Simulation summary

With rigid-ion Morse (force field), we obtain for Ruddlesden–Popper Sn$_2$Ba$_3$O$_7$ a mean atomic volume of 15 A^3/atom.

Calculations on Pb$_3$CdTe$_4$ (Pm$\bar{3}$m, no. 221) (+0.8% (001) biaxial strain) with GFN1-xTB (tight binding) yield a mean atomic volume of 30 A^3/atom.

Calculations on Ba2LaTaO6 (P4/mmm) with SevenNet-0 (machine-learned potential) yield a mean atomic volume of 17 A^3/atom.

Calculations on TiTa$_2$C$_3$ (P$\bar{3}$m1, no. 164) (uniaxial strain ∥ [0001]: -3%) with PET-OMAD-S (machine-learned potential) yield a mean atomic volume of 10 A^3/atom.

With r²SCAN, we obtain for Cs2CuYCl6 (Fm-3m) a mean atomic volume of 28 A^3/atom.

Calculations on BN (F$\bar{4}$3m, no. 216) with GGA-PBEsol yield a mean atomic volume of 6 A^3/atom. Measurements on BN (F-43m) find a volume of 5.91 Å³/atom (diffraction).

Calculations on PtPd2NiGe4 (Pm) (-0.5% uniaxial strain along [100]) with GGA-PBE yield a mean atomic volume of 16 A^3/atom.

Calculations on Al$_3$Ga$_4$ScN$_8$ (Pm, no. 6) (uniaxial strain ∥ [100]: -1%) with r²SCAN yield a mean atomic volume of 11 A^3/atom.

With GGA-PBEsol, we obtain for rhombohedral AlBiO$_3$ (R3c, no. 161) a mean atomic volume of 11 A^3/atom.

With PBE+D3(BJ), we obtain for BiSeS (C2/m, no. 12) a mean atomic volume of 25 A^3/atom.

Calculations on A15 AuTa$_3$ (-1.5% (110) biaxial strain) with EAM (force field) yield a mean atomic volume of 19 A^3/atom. Experiment gives unstrained AuTa3 (Pm-3n) a volume of 17.78 Å³/atom (diffraction).

With GGA-PBE, we obtain for Li2CuIn (Fm-3m) a mean atomic volume of 16 A^3/atom.

With PET-OMat-S (machine-learned potential), we obtain for AlGa$_3$P$_2$Sb$_2$ (I2$_1$2$_1$2$_1$, no. 24) a mean atomic volume of 25 A^3/atom.

Calculations on Mo2Ru3Co (Cm) with SevenNet-l3i5 (machine-learned potential) yield a mean atomic volume of 14 A^3/atom.

Calculations on ordered Ta$_{1.5}$Nb$_{0.5}$O$_5$ (Pm, no. 6) with DFT-LDA yield a mean atomic volume of 14 A^3/atom.

Calculations on frankdicksonite (BaF$_2$) with MACE-MPA-0 (machine-learned potential) yield a mean atomic volume of 21 A^3/atom. In the lab, it shows a volume of 19.86 Å³/atom (diffraction).

With DFT-LDA, we obtain for Cd$_4$P$_2$Se (P$\bar{6}$m2, no. 187) a mean atomic volume of 27 A^3/atom.

Calculations on SnZrPb$_2$O$_6$ (R3m, no. 160) (2.5 GPa) with PET-OMAD-S (machine-learned potential) yield a mean atomic volume of 14 A^3/atom.

Calculations on ordered In$_{0.75}$Ga$_{0.25}$Se (P3m1, no. 156) (-1% (11$\bar{2}$0) biaxial strain) with MACE-MPA-0+D3(BJ) (machine-learned potential) yield a mean atomic volume of 29 A^3/atom.

Calculations on rock-salt PbTe (Fm$\bar{3}$m, no. 225) (+1% (001) biaxial strain) with DFT-LDA yield a mean atomic volume of 33 A^3/atom. In experiments on unstrained PbTe (Fm-3m), the volume is 33.36 Å³/atom (120 K, diffraction).

With DFT-LDA, we obtain for Ge$_2$SiC (P3m1, no. 156) a mean atomic volume of 16 A^3/atom.

Calculations on ordered Mg$_{0.5}$Hg$_{0.5}$S (R3m, no. 160) with revPBE+D3(BJ) yield a mean atomic volume of 24 A^3/atom.

With GFN1-xTB (tight binding), we obtain for ordered Sn$_{0.25}$Si$_{0.75}$ (C2/m, no. 12) a mean atomic volume of 24 A^3/atom.

Calculations on rock-salt TlBr with PET-OMAD-S (machine-learned potential) yield a mean atomic volume of 35 A^3/atom. Measurements on TlBr (Pm-3m) find a volume of 31.52 Å³/atom (diffraction).

With GGA-PBE, we obtain for CrMo$_3$N$_4$ (P$\bar{6}$m2, no. 187) a mean atomic volume of 10 A^3/atom.

With SevenNet-0 (machine-learned potential), we obtain for Co$_6$ZrHfB (P4mm, no. 99) (remark: doubtful: it relaxed to a cell whose proportions differ from the given one's by over 8%) a mean atomic volume of 12 A^3/atom.

With DFT-LDA, we obtain for BaPbZr2O6 (Pm) a mean atomic volume of 14 A^3/atom.

Calculations on O3-ScNaO$_2$ (+4.5% (0001) biaxial strain) with GGA-PBE yield a mean atomic volume of 13 A^3/atom. In the lab, unstrained ScNaO2 (R-3m) shows a volume of 11.77 Å³/atom (diffraction).

Calculations on D019 SnTi$_3$ (P6$_3$/mmc, no. 194) with GGA-PBEsol yield a mean atomic volume of 17 A^3/atom.

Calculations on alpha-KBH$_4$ (F$\bar{4}$3m, no. 216) (uniaxial strain ∥ [110]: +1%) with GGA-PBE yield a mean atomic volume of 13 A^3/atom. In the lab, unstrained KBH4 (P42/nmc) shows a volume of 12.01 Å³/atom (diffraction).

Calculations on LiLaAg2 (P4/mmm) (+0.8% uniaxial strain along [110]) with PET-OMAD-S (machine-learned potential) yield a mean atomic volume of 23 A^3/atom.

Calculations on Al2PAs (P-4m2) with GGA-PBEsol yield a mean atomic volume of 22 A^3/atom.